{"compound": "CuAu-ordered GaAlAs₂", "space_group": "P-4m2", "method": "DFT (PBE)", "volume [A^3/atom]": 24}
{"compound": "hexagonal-diamond germanium", "method": "DFT (PBEsol)", "volume [A^3/atom]": 23, "experimental value": "Ge (Fd-3m): volume = 22.64 Å³/atom (298 K, diffraction)"}